Simulation summary

tetragonal ZnO (I4/m)
functional: r2SCAN+D3(BJ)
average volume per atom: 13.9 Å³ per atom
measured: ZnO (P63mc): volume = 11.90 Å³/atom (293 K, diffraction)

cubic VScF<sub>6</sub> (Fm-3m)
functional: PBEsol
average volume per atom: 15.2 Å³ per atom

trigonal SnZrS<sub>2</sub>Te<sub>2</sub> (P3m1), uniaxial strain ε = -1.5% along [11-20]
functional: HSE06+D3(BJ)
average volume per atom: 25.1 Å³ per atom

Rb2CdSnCl6 (R-3)
functional: HISS+SOC
average volume per atom: 30.4 Å³ per atom

monoclinic Al<sub>2</sub>Se<sub>5</sub> (C2/m), uniaxial strain ε = -3% along [010]
functional: SevenNet-0+D3(BJ) (machine-learned potential)
average volume per atom: 24.5 Å³ per atom

stannite HgCu<sub>2</sub>SiTe<sub>4</sub>
functional: PBEsol
average volume per atom: 27.4 Å³ per atom

orthorhombic MgSiN2 (Pna21), +2.25% biaxial strain in the (100) plane
functional: LDA
average volume per atom: 10.7 Å³ per atom

tetragonal IrSe<sub>2</sub> (P4<sub>2</sub>/mnm)
functional: rSCAN
average volume per atom: 20.8 Å³ per atom
measured: IrSe2 (Pnma): volume = 19.35 Å³/atom (diffraction)